Crystal; Space group; System; Functional; Remark; Result; experiment
Cd4SSe2Te; P-4m2; -; r2SCAN meta-GGA; -; calculated electronic band gap 0.9 eV; -
AgTaF6; R-3m; -; r2SCAN meta-GGA; -; "ρ_calc 6.006 g/cm³; mean NN distance 2.000 Å; unit-cell edge length a 7.268 Å; lattice constant c 7.302 Å; average nearest-neighbor distance at the 12-coordinate Ag site 2.809 Å"; -
Ge; P4_2/mnm; -; Tersoff (force field); -; average volume per atom 26 Å³ per atom; Ge (Fd-3m): volume 22.63 Å³/atom (diffraction)
BaPt2Zn2; I4/mmm; pressure: 3 GPa; CHGNet 0.3.0 (machine-learned potential); -; average volume per atom 21 Å³ per atom; -
SiSSe; Ima2; -; HSE06+BSE; -; "binding energy of the first direct exciton 1.074 eV; refractive index at 589 nm including excitonic effects 2.241"; -
Rb2Au2Se3S; Amm2; -; PET-OMat-S (machine-learned potential); -; average volume per atom 31 Å³ per atom; -
AlSiTe3; P-31m; -; optB86b-vdW; -; formation energy from the elements -0.3 eV per atom; -
YScTe; P4/nmm; -; SOGGA; -; formation energy from the elements -1.0 eV per atom; -
GdSnAl3; I4mm; -; r2SCAN meta-GGA; -; formation energy from the elements -0.2 eV per atom; -
W3Co; Pm-3n; -; DFT-LDA; doubtful; formation energy from the elements 0.1 eV per atom; -
LuInV2O8; I-4; -; DFT (PBEsol); -; min. optical phonon freq. at Γ (imag. as negative) 119.2 1/cm; -
SrHfSi2O7; Cmcm; -; r2SCAN meta-GGA; -; "min. optical phonon freq. at Γ (imag. as negative) 62.12 1/cm; direction-averaged optical dielectric constant 3.005; zero-frequency electronic refractive index (directional average) 1.734"; -